LiKTe (#129), biaxially strained by +3% in the (001) plane
functional: rev-vdW-DF2
V/N: 30.4 Å³/atom
experiment: unstrained LiKTe (P4/nmm): volume = 30.12 Å³/atom (diffraction)

Al3P2As (P3m1)
functional: DFT (LDA)
polycrystalline shear modulus in the Voigt-Reuss-Hill approximation: 45.13 GPa
modulus of elasticity (Hill average): 115.1 GPa
C11: 154.2 GPa
C12: 55.39 GPa
C13: 45.79 GPa

TiZrSe4 (#119), +3% [100] uniaxial strain, lateral dimensions fixed
functional: DFT-PBEsol
elastic strain energy: 10.46 meV atom⁻¹
uniaxial stress (tension positive): 4.650 GPa

L10 PdFe
functional: EAM (force field)
V/N: 13.4 Å³/atom

CrOBr, sheet, -1.5% biaxial strain in its plane
functional: DFT-PBE
magnetic moment per atom: 1.00 μB/atom

Bi2Cd (#98)
functional: DFT-PBE
remark: doubtful
N(E) within ~0.2 eV of EF: 0.140 states/eV per atom

BiNa3O4 (#121)
functional: PET-OMat-S (machine-learned potential)
polycrystalline shear modulus in the Voigt-Reuss-Hill approximation: 15.91 GPa
modulus of elasticity (Hill average): 42.19 GPa
C11: 51.35 GPa
C12: 34.35 GPa
C13: 35.02 GPa
C33: 52.94 GPa

rock-salt ZrN (Fm-3m)
functional: DFT-PBEsol
N(E) within ~0.2 eV of EF: 0.325 states/eV per atom
average Fermi velocity: 10.39 10⁵ m/s
polycrystalline shear modulus in the Voigt-Reuss-Hill approximation: 162.5 GPa
modulus of elasticity (Hill average): 406.1 GPa
C11: 589.5 GPa
C12: 110.2 GPa
experiment: shear modulus = 159 GPa (NaCl type), Young's modulus = 510 GPa (fcc), C11 = 471 GPa (295 K, neutron scattering), C12 = 88 GPa (295 K, neutron scattering)

AlGaP2 (#156), -1% [11-20] uniaxial strain
functional: GFN1-xTB (tight binding)
V/N: 21.8 Å³/atom

BiLiCs2Br6 (#225), -1% [111] uniaxial strain
functional: DFT-PBEsol
hole conductivity effective mass (directional harmonic mean): 1.416 m₀
elastic strain energy: 0.286 meV atom⁻¹
uniaxial stress (tension positive): -0.250 GPa

ErSi2 (P6/mmm), +1% uniaxial strain along [0001]
functional: DFT-PBEsol
remark: doubtful: the cells may be in different spin or electronic states, so their differences needn't come from the stated change
magnetic moment per atom: 0.73 μB/atom

HfSi3CGe3 (#25)
functional: PET-OMat-S (machine-learned potential)
ΔEf: 0.11 eV atom⁻¹

CdI2, sheet, -2% biaxial strain in its plane
functional: DFT-PBE
VBM depth below vacuum: 6.26 eV

rock-salt YSe, at 3 gigapascals
functional: DFT-PBEsol
N(E) within ~0.2 eV of EF: 0.474 states/eV per atom
average Fermi velocity: 8.801 10⁵ m/s
melting temperature: 2684 K
experiment: YSe (Fm-3m) at ambient pressure: melting point = 2390 K (polycrystal, visual polythermal analysis)

InNaCs2I6 (#123)
functional: PW91
remark: doubtful: it includes the strain energy of another functional's geometry
ΔEf: -1.31 eV atom⁻¹

BiTiLa2O6 (#123)
functional: WC
N(E) within ~0.2 eV of EF: 0.517 states/eV per atom